First-principles data

According to r2SCAN, zincblende HgTe ((110) biaxial strain, ε = +0.5%) (remark: without LO-TO splitting) has a highest-frequency Γ mode without LO–TO splitting of 99 cm-1. When HgTe (zinc blende, F-43m) is measured, the highest zone-centre phonon is 116 cm⁻¹ (film, 1.5 K, resonant Raman scattering).
According to PBEsol, ordered Cd0.5Zn1.5SiO4 [R-3m, #166] has a volume per atom of 10.2 Å³ per atom.
At the r2SCAN level, Ta3Mn3Ir3AlTl2 [Imm2] shows a maximum zone-centre vibrational frequency of the computational cell of 332.6 cm-1 and a mixing energy relative to TaMnIrAl and TaMnIrTl in the F-43m structure of -0.831 meV atom⁻¹.
At the r²SCAN+SOC level, Hf2Nb2Zn [I4/mmm] shows a volume per atom of 18.7 Å³ per atom.
At the PET-MAD-S 1.6 (machine-learned potential) level, C1 Mo1 N1 Ti1 [P-3m1, #164] (remark: without LO-TO splitting) shows a highest-frequency Γ mode without LO–TO splitting of 658 cm-1.
According to HISS, Ru1 Ta5 [Cmmm, #65] (+3% uniaxial strain parallel to [100]) has a volume per atom of 17.2 Å³ per atom.
According to PBEsol, Cu2 In5 Sr1 [C2/m, #12] (remark: without LO-TO splitting) has a highest-frequency Γ mode without LO–TO splitting of 194 cm-1.
According to HSE12, ordered HfAuIn0.75Ga0.25 [P-43m, #215] has a calculated Eg of 0.75 eV.